{"compound": "CoAl", "space_group": "C2/m", "system": "(001) facet, d_slab = 15.5 Å", "method": "DFT (PBEsol)", "surface energy [J/m²]": 2.18}
{"compound": "ScAgP2S6", "space_group": "P-31c", "system": "Hf substituting for Sc, 1 in 4", "method": "r2SCAN+D3(BJ)", "remark": "doubtful", "net spin moment of the cell [μB]": 1, "largest spin moment on one atom [μB]": 0.401}
{"compound": "D019 Mg3Sn", "method": "PET-OMat-S (machine-learned potential)", "formation energy [eV per atom]": -0.11}
{"compound": "PbSn4Se5", "space_group": "I4/mmm", "system": "(100) facet, d_slab = 4.2 Å", "method": "r2SCAN meta-GGA", "electron affinity [eV]": 3.48}
{"compound": "Bi2Te2Se", "space_group": "R-3m", "system": "sheet, 1 layer", "method": "PBE0@PBE", "calculated smallest direct gap [eV]": 2.283, "measured": "bulk Bi2Te2Se (kawazulite, rhombohedral tetradymite-type, R-3m): band gap 0.28 eV (295 K, infrared transmission)"}
{"compound": "Sn2ZnO3", "space_group": "P2_1/m", "method": "PBE+D3(BJ)", "lattice constant a [Å]": 5.983, "lattice constant b [Å]": 4.020, "lattice constant c [Å]": 8.679}
{"compound": "CaIn2As2", "space_group": "P6_3/mmc", "method": "DFT (PBE)", "calculated gap between filled and empty levels [eV]": 0.038}
{"compound": "ordered Si0.5Ge0.5", "space_group": "I-4m2", "system": "neutral vacancy on the silicon sublattice (next to 4 Si), -0.8% biaxial (001) strain, 30-atom supercell, Ge-rich conditions", "method": "PET-OMat-S (machine-learned potential)", "formation energy [eV]": 3.30}
{"compound": "GaSc2SbSeTe5", "space_group": "Pm", "method": "DFT (PBE)", "formation energy [eV per atom]": -0.74}
{"compound": "Sr3CaPd4In2", "space_group": "P1", "method": "SevenNet-0 (machine-learned potential)", "bulk modulus [GPa]": 48}
{"compound": "B1 RbBr", "system": "(001) facet, d_slab = 6.8 Å", "method": "HSE06 hybrid DFT", "electron affinity [eV]": 1.26}
{"compound": "WSSe", "space_group": "P-3m1", "system": "freestanding sheet, 2 ML", "method": "PBE+D3(BJ)", "electron effective mass [electron masses]": 0.56}
{"compound": "BiScSe2Te", "space_group": "R3m", "system": "freestanding sheet, 3 ML", "method": "PBE+D3(BJ)", "cleavage energy [J/m²]": 0.56}
{"compound": "4Hc-TaSe2", "space_group": "P6_3mc", "method": "rev-vdW-DF2", "remark": "doubtful: it includes the strain energy of another functional's geometry", "formation energy [eV per atom]": -0.82}
{"compound": "In2AlAs2Sb", "space_group": "Imm2", "system": "(010) facet, d_slab = 8.6 Å", "method": "HSE06 hybrid DFT", "remark": "doubtful: the k-points may have missed a band edge, or a crossing of bands", "calculated band gap [eV]": 1.37}
{"compound": "M'-YTaO4", "space_group": "P2/c", "system": "(010) surface, 16.3 Å film", "method": "BLYP", "ionization energy [eV]": 7.23}
{"compound": "In2Te5", "space_group": "I4/m", "system": "(100) facet, d_slab = 12.0 Å", "method": "DFT (PBEsol)", "mean distance to the nearest neighbour [Å]": 2.807, "distance between the film's outermost nuclei [Å]": 11.01, "shortest distance between two atoms [Å]": 2.751}
{"compound": "Li3AlGa2S3Se3", "space_group": "Cm", "system": "(010) surface, 5.5 Å film", "method": "HSE06@PBE", "calculated smallest direct gap [eV]": 2.603}
{"compound": "Hf4CN3", "space_group": "Pm-3m", "system": "B substituting for C, 1 in 4", "method": "PET-MAD-S 1.6 (machine-learned potential)", "substitution energy [eV]": 0.83}
{"compound": "Nb2WVO8", "space_group": "P2/m", "method": "DFT (PBE)", "remark": "doubtful: it includes the strain energy of another functional's geometry", "formation energy [eV per atom]": -2.32}
{"compound": "BaSr2Ti3O9", "space_group": "P-3m1", "system": "neutral vacancy on the strontium sublattice, simulation box of 30 atoms", "method": "r2SCAN meta-GGA", "mean outward shift of the defect site's first shell of neighbours [Å]": 0.035, "largest shift of a host atom [Å]": 0.139}
{"compound": "PtCoO2", "space_group": "R-3m", "method": "DFT (PBEsol)", "density of states within about 0.4 eV of the Fermi level [states/eV per atom]": 0.231}
{"compound": "ordered Sc0.5Al0.5N", "space_group": "P4/mmm", "method": "HSE03", "remark": "doubtful: it includes the strain energy of another functional's geometry", "energy of mixing from ScN and AlN in the Fm-3m structure [meV/atom]": 209.5}
{"compound": "Ga5PAs4", "space_group": "R3m", "system": "(11-20) surface, 8.1 Å film", "method": "DFT (PBE)", "ionization energy [eV]": 5.03}
{"compound": "Mn2GaAl2Ge", "space_group": "P4mm", "system": "neutral Mn vacancy, 24-atom cell", "method": "DFT (PBE)", "mean outward shift of the defect site's first shell of neighbours [Å]": -0.029, "largest shift of a host atom [Å]": 0.142}
{"compound": "Cd3Hg2SeTe4", "space_group": "I-4m2", "method": "Stillinger-Weber (force field)", "volume [Å³ per atom]": 32.5}
{"compound": "B20 NiSi", "space_group": "P2_13", "system": "(001) facet, d_slab = 8.9 Å", "method": "DFT (PBE)", "density of states within about 0.2 eV of the Fermi level [states/eV per atom]": 0.310}
{"compound": "CuSb2AlTe5", "space_group": "P3m1", "system": "neutral Te vacancy (site 1 of 5), 36-atom cell, from the pure elements", "method": "PBE+D3(BJ)", "formation energy [eV]": 2.46}
{"compound": "K3Na3B2S6", "space_group": "P-1", "system": "neutral B-on-S antisite (site 1 of 3), 28-atom cell", "method": "DFT (PBEsol)", "net spin moment of the cell [μB]": 1, "largest spin moment on one atom [μB]": 0.075}
{"compound": "ZrReSi", "space_group": "P-62m", "system": "(10-10) facet, d_slab = 6.0 Å", "method": "DFT (PBEsol)", "surface energy [J/m²]": 2.98}
{"compound": "HfSn2S5Se", "space_group": "Cm", "system": "freestanding sheet, 1L nanosheet", "method": "PBE+D3(BJ)", "formation energy [eV per atom]": -0.78}
{"compound": "wurtzite AlSb", "system": "(10-10) facet, d_slab = 3.8 Å", "method": "HSE06@PBE", "ionization energy [eV]": 5.55, "measured": "AlSb (F-43m): ionisation energy 5.2 eV"}